Simulation summary

formula & symmetry & experimental value & method & magnetization M [μ_B/atom] \\
\hline
L10 FeNi & #123 & Fe0.5Ni0.5 (alloy, Fm-3m): saturation moment per atom 1.65 μB (magnetisation) & DFT (PBEsol) & 1.6 \\